Task: estimate the HSE06 hybrid DFT result for chalcopyrite AgInS2 [I-42d] (-1.5% biaxial strain in the (001) plane).
Answer: calculated smallest direct gap 1.515 eV
In the lab, unstrained AgInS2 (chalcopyrite, I-42d) shows a band gap of 1.9 eV (direct, at unspecified low temperature, electroreflectance).

Task: estimate the DD-r²SCANH+SOC result for ordered Zn0.4Cd0.6Te [I-4m2, no. 119].
Answer: calculated smallest direct gap 1.702 eV
In the lab, Zn0.4Cd0.6Te (alloy, F-43m) shows a band gap of 1.84 eV (film, 4.5 K, exciton photoluminescence plus binding energy).

Q: What does B3LYP give for ordered Mg0.5Cd0.5O [R-3m, no. 166]?
A: The calculated smallest direct gap is 3.827 eV.

Q: What does r2SCAN meta-GGA give for Cd4SSe2Te [R3m] (-1% biaxial strain in the (10-10) plane)?
A: The calculated smallest direct gap is 0.406 eV.

Q: What does HSE06 hybrid DFT give for AcNaSbH [P-6m2, no. 187] (+2% uniaxial strain along [0001], other dimensions held)?
A: The calculated smallest direct gap is 1.423 eV, the energy relative to the unstrained cell is 2.503 meV/atom and the uniaxial stress, positive in tension is 1.681 GPa.

Task: estimate the QSGW result for AlInAsSb [Pmm2, no. 25] (remark: doubtful: the k-mesh, or the interpolation on it, may be too coarse).
Answer: calculated smallest direct gap 1.059 eV

Q: What does HSE12 give for Cu2LiSbS4 [I-42m, no. 121]?
A: The calculated smallest direct gap is 1.967 eV and the hole mass (harmonic mean over directions) is 0.547 m_e.

Task: estimate the HSE06 hybrid DFT result for BiO2 [C2/c, no. 15] (+2% uniaxial strain along [001]).
Answer: calculated smallest direct gap 2.300 eV, energy relative to the unstrained cell 1.585 meV/atom and uniaxial stress, positive in tension 2.675 GPa
Experiment gives unstrained BiO2 (C2/c) an optical gap of 2.0 eV (at an unstated temperature).

Q: What does HSE06 hybrid DFT give for chalcopyrite MgSiAs2 (-0.8% biaxial strain in the (100) plane)?
A: The calculated smallest direct gap is 1.792 eV.
Measurements on unstrained MgSiAs2 (I-42d) find a band gap of 1.83 eV.

Q: What does HSE06 hybrid DFT give for ordered Mg0.5Zn0.5O [P63mc, no. 186] (at 3 GPa)?
A: The calculated smallest direct gap is 3.373 eV.
Experiment gives Mg0.5Zn0.5O (alloy, P63mc) a band gap of 4.5 eV (film).

Task: estimate the r²SCANh result for GaInPAs [P3m1, no. 156] (+1.6% biaxial strain in the (10-10) plane, other dimensions held).
Answer: calculated smallest direct gap 0.726 eV

Task: estimate the r2SCAN meta-GGA result for luzonite-type In0.25Ga0.75As.
Answer: calculated smallest direct gap 0.543 eV
Experiment gives In0.25Ga0.75As (alloy, F-43m) a band gap of 1.18 eV (film, strained on GaAs, optical measurement).

Task: estimate the r2SCAN meta-GGA result for TiNa2K2Te4 [C222, no. 21] (+2% biaxial strain in the (100) plane).
Answer: calculated smallest direct gap 1.595 eV

Task: estimate the r2SCAN meta-GGA result for GeZr3O8 [I-42m] (on the lattice of HfZr3O8).
Answer: calculated smallest direct gap 4.595 eV

Task: estimate the TPSSh result for AlGa2BAs4 [P3m1, no. 156].
Answer: calculated smallest direct gap 0.525 eV

Task: estimate the HISS result for K2CaMgAs2 [P-4m2].
Answer: calculated smallest direct gap 2.253 eV, shear modulus (Hill average) 16.24 GPa, Young's modulus (Hill average) 40.65 GPa, elastic constant C11 58.19 GPa, elastic constant C12 9.94 GPa and elastic constant C13 16.42 GPa

Task: estimate the HSE06 hybrid DFT result for Mg2SiO4 [P-3m1, no. 164] (+3% biaxial strain in the (0001) plane, other dimensions held).
Answer: calculated smallest direct gap 6.248 eV
When unstrained Mg2SiO4 (forsterite, Pnma) is measured, the band gap is 8.4 eV (single crystal).

Q: What does HSE06 hybrid DFT give for HfS2 [Pbca, no. 61]?
A: The calculated smallest direct gap is 2.124 eV.

Q: What does r2SCAN meta-GGA give for B-Ta2O5 (at 9 GPa)?
A: The calculated smallest direct gap is 4.029 eV.
When Ta2O5 (Amm2) at ambient pressure is measured, the band gap is 4.0 eV (powder, diffuse reflectance).

Q: What does evGW0@r²SCAN give for KNbO3 [Amm2] (+2.25% shear strain between [001] and [100])?
A: The calculated smallest direct gap is 4.782 eV.

Task: estimate the AM05 result for TiHfGe2C4 [P3m1, no. 156].
Answer: calculated smallest direct gap 1.256 eV

Task: estimate the r2SCAN meta-GGA result for Ba2LaBiO6 [C2/m] (-4.5% uniaxial strain along [010]).
Answer: calculated smallest direct gap 2.722 eV
Experiment gives unstrained Ba2LaBiO6 (monoclinic double perovskite, C2/m) an optical gap of 1.77 eV (powder, diffuse reflectance).

Task: estimate the mTASK result for In5PAs4 [I-4m2].
Answer: calculated smallest direct gap 0.806 eV

Q: What does HSE06+D3(BJ) give for SbSeI [P3m1]?
A: The calculated smallest direct gap is 1.579 eV.